DFT results

Within r2SCAN+U, FeO6ScSr3 (R-3c, #167) is found to have a shear modulus of 68.2 GPa, a Young's modulus of 171 GPa, a Poisson ratio of 0.26, a density of 5.07 g/cm³, a hydrostatic bulk modulus of 117 GPa and a universal anisotropy index of 0.51.

Within r2SCAN+rVV10, Br2Cl4Cs2Ge (I4/mmm, #139) is found to have a shear modulus of 8.4 GPa, a Young's modulus of 21.3 GPa, a Poisson ratio of 0.27, a density of 3.88 g/cm³, a hydrostatic bulk modulus of 15.5 GPa and a universal anisotropy index of 0.68.

Within r2SCAN, 2H-CuGaO2 is found to have a shear modulus of 66.7 GPa, a Young's modulus of 177 GPa, a Poisson ratio of 0.33, a density of 6.30 g/cm³, a hydrostatic bulk modulus of 166 GPa and a universal anisotropy index of 2.3. Experimentally, CuGaO2 (R-3m) has a density of 6.034 g/cm³ (X-ray). Experimentally, CuGaO2 (delafossite, R-3m) has a bulk modulus of 202 GPa (powder).

Within r2SCAN, CCa2 (P4/mmm, #123) is found to have a shear modulus of 18.7 GPa, a Young's modulus of 46.1 GPa, a Poisson ratio of 0.23, a density of 1.80 g/cm³, a hydrostatic bulk modulus of 28.7 GPa and a universal anisotropy index of 0.61.

Within r2SCAN+rVV10, MnSb2Se4 (C2/m, #12) is found to have a shear modulus of 12.8 GPa, a Young's modulus of 33.5 GPa, a Poisson ratio of 0.31, a density of 5.58 g/cm³, a hydrostatic bulk modulus of 25.2 GPa and a universal anisotropy index of 6.2.

FeMgRh4Zn2 (P4/mmm, #123) was studied in r2SCAN, where its shear modulus equals 83.2 GPa, its Young's modulus equals 216 GPa, its Poisson ratio equals 0.30, its density equals 9.52 g/cm³, its hydrostatic bulk modulus equals 179 GPa and its universal anisotropy index equals 0.55.

Within r2SCAN, Ni5Ta (Cmmm, #65) is found to have a shear modulus of 98.3 GPa, a Young's modulus of 259 GPa, a Poisson ratio of 0.32, a density of 11.4 g/cm³, a hydrostatic bulk modulus of 234 GPa and a universal anisotropy index of 0.63.

AsCrOW (P4/nmm, #129) was studied in r2SCAN, where its shear modulus equals 40.3 GPa, its Young's modulus equals 108 GPa, its Poisson ratio equals 0.35, its density equals 7.80 g/cm³, its hydrostatic bulk modulus equals 108 GPa and its universal anisotropy index equals 2.8.

LiO6Si2V clinopyroxene (C2/c, #15) was studied in r2SCAN+U, where its shear modulus equals 73.1 GPa, its Young's modulus equals 185 GPa, its Poisson ratio equals 0.27, its density equals 3.36 g/cm³, its hydrostatic bulk modulus equals 132 GPa and its universal anisotropy index equals 0.71.

ZrTi2N3 (Immm) was studied in r2SCAN, where its shear modulus equals 173 GPa, its Young's modulus equals 429 GPa, its Poisson ratio equals 0.24, its density equals 6.08 g/cm³, its hydrostatic bulk modulus equals 274 GPa and its universal anisotropy index equals 0.14.

Rb2Bi2(SeO3)3F2 (Cm) was studied in r2SCAN, where its shear modulus equals 17.9 GPa, its Young's modulus equals 46.7 GPa, its Poisson ratio equals 0.31, its density equals 5.51 g/cm³, its hydrostatic bulk modulus equals 39.7 GPa and its universal anisotropy index equals 1.4.

Within r2SCAN, Fe6V5Zn (Immm, #71) is found to have a shear modulus of 80.9 GPa, a Young's modulus of 200 GPa, a Poisson ratio of 0.24, a density of 7.15 g/cm³, a hydrostatic bulk modulus of 127 GPa and a universal anisotropy index of 0.23.

Within r2SCAN+rVV10, SSb5Y6 (C2/m, #12) is found to have a shear modulus of 44.2 GPa, a Young's modulus of 109 GPa, a Poisson ratio of 0.24, a density of 5.78 g/cm³, a hydrostatic bulk modulus of 69.3 GPa and a universal anisotropy index of 0.89.

Within r2SCAN, C3NbZr2 (Pnma, #62) is found to have a shear modulus of 192 GPa, a Young's modulus of 461 GPa, a Poisson ratio of 0.20, a density of 6.95 g/cm³, a hydrostatic bulk modulus of 257 GPa and a universal anisotropy index of 0.03.

Within r2SCAN+U, Mn3O16Sn2Ti3 (Cm, #8) is found to have a shear modulus of 65.9 GPa, a Young's modulus of 171 GPa, a Poisson ratio of 0.29, a density of 4.83 g/cm³, a hydrostatic bulk modulus of 136 GPa and a universal anisotropy index of 0.49.

Within r2SCAN+rVV10, BS3Te4Y8 (R-3m, #166) is found to have a shear modulus of 51.2 GPa, a Young's modulus of 126 GPa, a Poisson ratio of 0.23, a density of 5.59 g/cm³, a hydrostatic bulk modulus of 78.5 GPa and a universal anisotropy index of 0.65.

Ba3S6ScY (R-3c, #167) was studied in r2SCAN+rVV10, where its shear modulus equals 34.0 GPa, its Young's modulus equals 84.9 GPa, its Poisson ratio equals 0.25, its density equals 4.23 g/cm³, its hydrostatic bulk modulus equals 55.7 GPa and its universal anisotropy index equals 0.19.

SnSrZn (P63/mmc, #194) was studied in r2SCAN, where its shear modulus equals 30.9 GPa, its Young's modulus equals 74.9 GPa, its Poisson ratio equals 0.21, its density equals 5.29 g/cm³, its hydrostatic bulk modulus equals 41.4 GPa and its universal anisotropy index equals 0.51.

Within r2SCAN, Mg4NiAu3 (P4/mmm) is found to have a shear modulus of 36.2 GPa, a Young's modulus of 96.3 GPa, a Poisson ratio of 0.33, a density of 9.36 g/cm³, a hydrostatic bulk modulus of 93.9 GPa and a universal anisotropy index of 2.5.

Within r2SCAN, ordered Hf0.5Ti0.5O2 (I41md, #109) is found to have a shear modulus of 108 GPa, a Young's modulus of 280 GPa, a Poisson ratio of 0.29, a density of 7.00 g/cm³, a hydrostatic bulk modulus of 223 GPa and a universal anisotropy index of 1.9. Experiment gives Hf0.5Ti0.5O2 (Pbcn) a density of 7.21 g/cm³. Experiment gives Hf0.5Ti0.5O2 (columbite-type (alpha-PbO2), disordered cations, Pbcn) a bulk modulus of 147 GPa (ceramic, 300 K, high-pressure x-ray diffraction).

Within r2SCAN+rVV10, C30H24CoN4O8 (P-1, #2) is found to have a shear modulus of 8.7 GPa, a Young's modulus of 22.8 GPa, a Poisson ratio of 0.31, a density of 1.65 g/cm³, a hydrostatic bulk modulus of 14.0 GPa and a universal anisotropy index of 9.6.

Within r2SCAN, Sc2Zn2Sn (P4/mbm) is found to have a shear modulus of 55.4 GPa, a Young's modulus of 136 GPa, a Poisson ratio of 0.23, a density of 5.79 g/cm³, a hydrostatic bulk modulus of 83.1 GPa and a universal anisotropy index of 0.13.

Within r2SCAN, Al5La2Ni4 (Fmmm, #69) is found to have a shear modulus of 52.4 GPa, a Young's modulus of 134 GPa, a Poisson ratio of 0.28, a density of 5.59 g/cm³, a hydrostatic bulk modulus of 99.8 GPa and a universal anisotropy index of 0.38.

Th2Zn17-type Dy2Zn17 was studied in r2SCAN, where its shear modulus equals 64.1 GPa, its Young's modulus equals 157 GPa, its Poisson ratio equals 0.23, its density equals 8.16 g/cm³, its hydrostatic bulk modulus equals 96.6 GPa and its universal anisotropy index equals 0.03.

Within r2SCAN, Mg2Sn2Sr (I4/mmm, #139) is found to have a shear modulus of 23.6 GPa, a Young's modulus of 59.7 GPa, a Poisson ratio of 0.27, a density of 4.41 g/cm³, a hydrostatic bulk modulus of 42.4 GPa and a universal anisotropy index of 0.36.

Within r2SCAN, Mo2NiRu (P4/mmm) is found to have a shear modulus of 124 GPa, a Young's modulus of 324 GPa, a Poisson ratio of 0.31, a density of 10.6 g/cm³, a hydrostatic bulk modulus of 279 GPa and a universal anisotropy index of 1.4.

Within r2SCAN, Cu3Ni (P-6m2, #187) is found to have a shear modulus of 64.6 GPa, a Young's modulus of 173 GPa, a Poisson ratio of 0.34, a density of 9.28 g/cm³, a hydrostatic bulk modulus of 177 GPa and a universal anisotropy index of 0.45.

Ge2IrSm (Immm, #71) was studied in r2SCAN, where its shear modulus equals 63.7 GPa, its Young's modulus equals 164 GPa, its Poisson ratio equals 0.29, its density equals 10.4 g/cm³, its hydrostatic bulk modulus equals 130 GPa and its universal anisotropy index equals 0.35.

Ba7Pd3Sr (Cm, #8) was studied in r2SCAN+rVV10, where its shear modulus equals 5.5 GPa, its Young's modulus equals 14.6 GPa, its Poisson ratio equals 0.31, its density equals 4.31 g/cm³, its hydrostatic bulk modulus equals 12.9 GPa and its universal anisotropy index equals 3.0.

Ca2Ga3Rh (P63/mmc, #194) was studied in r2SCAN, where its shear modulus equals 50.6 GPa, its Young's modulus equals 125 GPa, its Poisson ratio equals 0.23, its density equals 5.72 g/cm³, its hydrostatic bulk modulus equals 75.5 GPa and its universal anisotropy index equals 0.20.

Zr2NiAl3 (R-3m) was studied in r2SCAN, where its shear modulus equals 95.1 GPa, its Young's modulus equals 230 GPa, its Poisson ratio equals 0.21, its density equals 5.37 g/cm³, its hydrostatic bulk modulus equals 131 GPa and its universal anisotropy index equals 0.01.

Within r2SCAN, Fe6Ga6Tb (Immm, #71) is found to have a shear modulus of 71.8 GPa, a Young's modulus of 181 GPa, a Poisson ratio of 0.26, a density of 8.19 g/cm³, a hydrostatic bulk modulus of 125 GPa and a universal anisotropy index of 0.35.